cobalt hafnium zirconium silicide (Co₄HfZrSi₄) (space group C2/m, No. 12) was studied in PW91, where its average DOS within approximately ±0.2 eV of the Fermi level equals 0.552 states/eV per atom. The (001) surface plane of iridium palladium nickel germanide (IrPd₂NiGe₂) (space group P-4m2, No. 115) (12.7 Å thick film) was studied in PBE, where its work function φ equals 4.6 eV. Within PBE, hafnium titanium carbide (Hf₃TiC₄) (space group R-3m, No. 166) is found to have an average DOS within approximately ±0.2 eV of the Fermi level of 0.141 states/eV per atom. The (100) surface plane of zinc oxide (ZnO) (space group P4₂/mnm, No. 136) (5.5 Å thick film) was studied in PBEsol+D3(BJ), where its E_surf equals 1.1 J/m². The (110) surface of rock-salt LiCl (space group Fm-3m) (9.0 Å film) was studied in r2SCAN, where its E_surf equals 0.4 J/m². Within PBE, gallium aluminum arsenide (Ga₂AlAs₃) (space group Imm2, No. 44) is found to have a calculated direct band gap of 0.665 eV. Experiment gives Fe (phase not stated) a mean surface energy of 1.95 J/m² (solid-vapor surface). Within PET-MAD-S 1.6 (machine-learned potential), Fe(001) (space group Fm-3m, No. 225) (3.4 Å thick film) is found to have an E_surf of 3.4 J/m². Within PBE, the (110) surface plane of sodium lithium selenide (NaLiSe) (space group F-43m, No. 216) (4.6 Å thick film) (remark: doubtful: the cells may differ in a second way, such as a distortion that only some of them made, so their differences needn't come from the stated change) is found to have an E_surf of 0.2 J/m². In experiments on Ge (Fd-3m), the volume is 22.64 Å³/atom (298 K, diffraction). Ge-IV was studied in PET-OMAD-S (machine-learned potential), where its V/N equals 21 Å3/atom. aluminum indium gallium oxide (AlIn₂GaO₆) (space group R3, No. 146) was studied in PBE, where its V/N equals 11 Å3/atom. Al2PAs (space group Pmc21) was studied in GW (G₀W₀@PBE), where its calculated VBM–CBM gap equals 2.4 eV. The (010) surface plane of tantalum vanadium hydride (TaVH) (space group Fdd2, No. 43) (4.5 Å thick film) was studied in LDA, where its average DOS within approximately ±0.2 eV of the Fermi level equals 0.775 states/eV per atom. Within PET-OMat-S (machine-learned potential), the Cr_Nb defect in NbWS₃Se (space group P3m1, No. 156) (substituted fraction x = 1/4) (remark: doubtful: it includes the strain energy of another functional's geometry) is found to have a ΔE_sub of 0.8 eV. A two-dimensional structure of W₂Mo₂S₅Se₃ (space group Cm, No. 8) (2-layer) was studied in HSE06@PBE, where its calculated direct band gap equals 1.595 eV. The (101) surface of Co2B (space group I4/mcm) (4.8 Å film) was studied in PBEsol, where its net magnetic moment μ equals 0.7 Bohr magnetons per atom. Experiment gives ZrSi2 (Cmcm) a volume of 16.79 Å³/atom (diffraction). Within PBE, C49 ZrSi₂ is found to have a V/N of 17 Å3/atom. Within PBE, the Sn_Ti defect in a sheet of Ti₂Cl₃Br₃ (substituted fraction x = 1/8) is found to have a ΔE_sub of 1.7 eV. Within r2SCAN, scandium aluminum nitride (Sc₄Al₃N₇) (space group R-3m, No. 166) is found to have an enthalpy of formation of -1.8 eV per atom. orthorhombic Mo₂C(001) (10.4 Å thick film) was studied in PET-OMAD-S (machine-learned potential), where its E_surf equals 3.4 J/m². Within PBE+D3(BJ), a two-dimensional structure of indium gallium selenide (InGaSe₂) (space group P-3m1, No. 164) (2-layer) is found to have a mean nearest-neighbor separation of 2.573 Å, a vertical height h between the lowest and highest atoms of 13.30 Å and an average layer-to-layer distance of 8.288 Å. Measurements on TiSi2 (Fddd) find a formation enthalpy of -170.9 kJ/mol, or -0.5904 eV/atom (powder, high-temperature calorimetry). C54-TiSi₂ was studied in LDA (remark: doubtful: it includes the strain energy of another functional's geometry), where its enthalpy of formation equals -0.6 eV per atom. The (010) surface plane of titanium ruthenium oxide (TiRuO₄) (space group Cmmm, No. 65) (13.2 Å thick film) was studied in PBEsol, where its work function φ equals 5.7 eV. Within PBE, In₂GaAl₃P₅N (space group P31m, No. 157) is found to have a V/N of 20 Å3/atom. Within r2SCAN+D3(BJ), a two-dimensional structure of W₂SSe₃ (space group C2/m, No. 12) (2-layer) is found to have a calculated direct band gap of 1.629 eV. Within PBE+D3, a two-dimensional structure of In₂SeS (space group R3m, No. 160) (4-layer) is found to have an electron effective mass m* of 0.17 m_e. A two-dimensional structure of sodium silver bismuth chloride (NaAgBi₂Cl₈) was studied in PBE, where its E_vac − E_VBM equals 6.2 eV. Experiment gives FeTe2 (Pnnm) a volume of 21.44 Å³/atom (diffraction). Within SevenNet-l3i5 (machine-learned potential), marcasite FeTe₂ is found to have a V/N of 21 Å3/atom. As measured, undoped PbF2 (CaF2 type, Fm-3m) has a band gap of 5.0 eV (approximate). The Bi_Pb defect in orthorhombic PbF₂ (substituted fraction x = 1/8) was studied in PBE, where its calculated largest spacing between adjacent energy levels near the Fermi level equals 4.205 eV and its calculated electronic gap between occupied and empty levels equals 0.000 eV. The (001) surface of Ni2AuSn (space group Cmcm) (8.6 Å film) was studied in PBEsol, where its E_surf equals 1.3 J/m². Ca₂SbCl(11-20) (space group P3m1, No. 156) (11.4 Å thick film) was studied in r2SCAN+rVV10, where its E_vac − E_VBM equals 4.1 eV. Within PBEsol, titanium niobium carbide (TiNbC₂) (space group R-3m, No. 166) is found to have a V/N of 10 Å3/atom. In the lab, PbS (Fm-3m) shows an ionisation energy of 5 eV (photoemission threshold). Within PBEsol, B1 PbS(110) (16.7 Å thick film) is found to have an E_vac − E_VBM of 4.5 eV.